Computed values

1. HgMg3Se3Te (#46): PBEsol+D3(BJ) harmonic mean of the directional hole effective masses 0.421 m_e
2. Ba2Li3Se2Te2 (I4/mmm): HSE06 (remark: doubtful: it includes the strain energy of another functional's geometry) E_f -1.37 eV/atom
3. PtZn8 (I4/mmm), +2% biaxial strain in the (001) plane: r2SCAN (remark: doubtful) strain energy E_s 3.648 meV atom⁻¹
4. CoNi2 (#164): MACE-MPA-0 (machine-learned potential) V/N 11.0 A^3/atom
5. Ba2SrO3 (C2/m), C2/m order: SevenNet-0 (machine-learned potential) E_f -2.61 eV/atom
6. Au8NbW (#83): WC (remark: doubtful: it includes the strain energy of another functional's geometry) E_f 0.17 eV/atom
7. Ag2Ge3HgYb3 (#8): MS-PBEl (remark: doubtful: it includes the strain energy of another functional's geometry) energy relative to the Amm2 ordering 2.944 meV atom⁻¹
8. Ir3GaB (R-3m): r2SCAN ρ_calc 15.91 g/cc, ⟨d_NN⟩ 2.235 Å, cell parameter a 5.487 Å, length of lattice vector c 15.79 Å, mean distance d_avg of the 10 nearest atoms from the Ga site 2.796 Å
9. GaS (#166), uniaxial [11-20] strain of +2.4%: rev-vdW-DF2 harmonic mean of the directional hole effective masses 0.351 m_e, strain energy E_s 3.388 meV atom⁻¹, uniaxial tensile stress (negative in compression) 2.141 GPa
10. BaCaNbO6Ta (#216), uniaxial [001] strain of +1%: r2SCAN+SOC V/N 13.4 A^3/atom
11. Nb2Pt3 (I4/mmm): BEEF-vdW calculated bandgap energy 0.00 eV
12. Al4AsNP2 (#6): r2SCANh calculated E_g^dir 0.590 eV
13. Al5AsP2Sb2 (#119): r2SCAN shear modulus (VRH average) 40.97 GPa, Hill-averaged Young's modulus 103.2 GPa, elastic stiffness c11 135.5 GPa, elastic stiffness c12 28.22 GPa, elastic stiffness c13 52.69 GPa
14. AlB2-type B2Ti: PET-OMAD-S (machine-learned potential) V/N 8.4 A^3/atom; vs experiment: volume 8.59 Å³/atom (diffraction)
15. Ge2HfTaW2 (#99), at the lattice parameters of HfTaV2Ge2: r2SCAN near-Fermi-level density of states (DOS, window half-width ≈ 0.2 eV) 0.471 states/eV per atom, elastic stiffness c11 309.3 GPa, elastic stiffness c12 381.0 GPa, elastic stiffness c13 153.2 GPa, elastic stiffness c33 462.4 GPa, elastic stiffness c44 88.72 GPa
16. C10H10AuN2Te8 (#2): HSE06+D3(BJ) (remark: doubtful: it includes the strain energy of another functional's geometry) E_f 0.27 eV/atom
17. O6Sr2TiW (#12): SevenNet-l3i5 (machine-learned potential) shear modulus (VRH average) 41.13 GPa, Hill-averaged Young's modulus 113.1 GPa, Poisson's ratio ν_H in the Hill approximation 0.375, aggregate compressional wave velocity V_P 5.642 km s⁻¹, transverse acoustic velocity v_T in polycrystalline form 2.526 km s⁻¹, θ_D from the mean sound velocity 361.2 K
18. PtSi3Zr (#10): HSE06 V/N 16.5 A^3/atom
19. Cl4MgMn (#10): r2SCAN+rVV10 bulk modulus B_0 24 GPa
20. O6Si3Sn (#148): DD-r2SCANH calculated bandgap energy 2.45 eV
21. Fe4Ir (I4/m): PET-OMat-S (machine-learned potential) (remark: without LO-TO splitting) highest optical phonon frequency at Γ 284 1/cm
22. Pb2Hg5SeTe6 (R3m): BEEF-vdW near-Fermi-level density of states (DOS, window half-width ≈ 0.4 eV) 0.420 states/eV per atom
23. ReS4Sn (#10): LDA calculated bandgap energy 0.00 eV
24. CoNi2Sn3 (#164): HSE06 (remark: doubtful: it relaxed to a cell whose proportions differ from the given one's by over 8%) E_f 0.12 eV/atom
25. Ge3N8Si3 (#146), +3% axial strain along [0001] at fixed cross-section: evGW@r2SCAN calculated E_g^dir 5.212 eV
26. Be3Hg2Se5 (#160): PBEsol V/N 21.3 A^3/atom
27. CO2 (#205): mBEEF calculated bandgap energy 7.38 eV
28. Ga2Al2NAs3 (P-4m2), +0.75% biaxial strain in the (001) plane: r2SCAN out-of-plane strain normal to (001) -0.707 %
29. Ge4NdRh6 (#187): BLYP near-Fermi-level density of states (DOS, window half-width ≈ 0.4 eV) 0.432 states/eV per atom
30. Br6RbV (#216), at the lattice parameters of CsVBr6: GW (G0W0 from r2SCAN) calculated E_g^dir 2.345 eV, median optical transition energy 4.979 eV
31. BaClSe (#71): PBEsol electron band mass 0.33 m_e
32. LaPb2BiO6 (R-3): PET-OMat-S (machine-learned potential) V/N 17.2 A^3/atom